Computed values

Within rVV10, a neutral Te vacancy (V(Te)) (site 1 of 3) in trigonal Hf5Se7Te3 (P3m1, #156) (45-atom cell) is found to have a density of states N(E) averaged over approximately EF ± 0.4 eV of 0.326 states/eV per atom.
Within r²SCAN, a Zn substitutional on Ir (Zn(Ir)) (4-fold site) in tetragonal Mg2Ir5CuB2 (P4/mbm, #127) (1 in 20) is found to have a unit-cell parameter a of 9.337 angstrom, a cell parameter along the c axis of 2.924 angstrom, an average nearest-neighbor distance at the 4-coordinate dopant site of 2.337 angstrom and a change in average atomic volume of 0.201 %.
Within r2SCAN+SOC, a (100)-oriented surface of orthorhombic Ru3Ga2Al (Cmmm, #65) (6.3 Å film) (remark: doubtful: it includes the strain energy of another functional's geometry) is found to have an E_surf of 2.1 J/m2.
Within HSEsol, a (100)-oriented surface of tetragonal Sc5SiSe4 (I4/m, #87) (12.8 Å film) (remark: doubtful: it includes the strain energy of another functional's geometry) is found to have an E_surf of 1.0 J/m2.
Within PET-MAD-S 1.6 (machine-learned potential), monoclinic La5TlSe2S2 (Cm, #8) is found to have a formation energy from the elements of -2.0 eV atom⁻¹.
Within PBEsol, an Au substitutional on Rh (Au(Rh)) (site 1 of 2) in tetragonal IrRh3 (I4/mmm, #139) (1 in 24) is found to have a density of states N(E) averaged over approximately EF ± 0.4 eV of 1.182 states/eV per atom.
A neutral Ti vacancy (V(Ti)) in orthorhombic HfTi2AlN (Cmcm, #63) (30-atom cell) was studied in r²SCAN, where its density of states N(E) averaged over approximately EF ± 0.4 eV equals 0.567 states/eV per atom.
A (110)-oriented surface of tetragonal RhPt5 (P4/mmm, #123) (3.9 Å film) was studied in r²SCAN, where its calculated band gap equals 0.0 eV.
As measured, CuInTe2 (chalcopyrite, I-42d) has a hole mass of 0.158 m_e (split-off, optical). As measured, CuInTe2 (I-42d) has a band gap of 1.06 eV. orthorhombic CuInTe2 (Pmn21, #31) was studied in HISS+SOC, where its calculated minimum direct energy gap equals 0.488 eV and its harmonic average of the effective mass of holes over crystal directions equals 0.161 m_0.
Within r²SCAN, Zr4AlIn (Amm2) is found to have an average volume per atom of 21 Å³ per atom.
orthorhombic BaInP (Pnma, #62) was studied in PBEsol, where its softest optical mode frequency at q = 0 (negative if unstable) equals 50.95 cm⁻¹.
tetragonal Zr6AuAg (I4/mmm, #139) was studied in GAM, where its calculated band gap equals 0.0 eV.
Within WC, baddeleyite-type TaNO (remark: doubtful: it includes the strain energy of another functional's geometry) is found to have a formation energy from the elements of -2.2 eV atom⁻¹.
A (11-20)-oriented surface of trigonal In2Al2NP3 (P3m1, #156) (5.8 Å film) was studied in r²SCAN, where its electron affinity (EA) equals 4.2 eV.
MgSc2In (Pmmm) was studied in AM05, where its density of states N(E) averaged over approximately EF ± 0.4 eV equals 0.967 states/eV per atom.
Within HSE06, Rb2VF2Cl4 (C2/m) is found to have a largest atomic spin magnetic moment of 0.810 μ_B.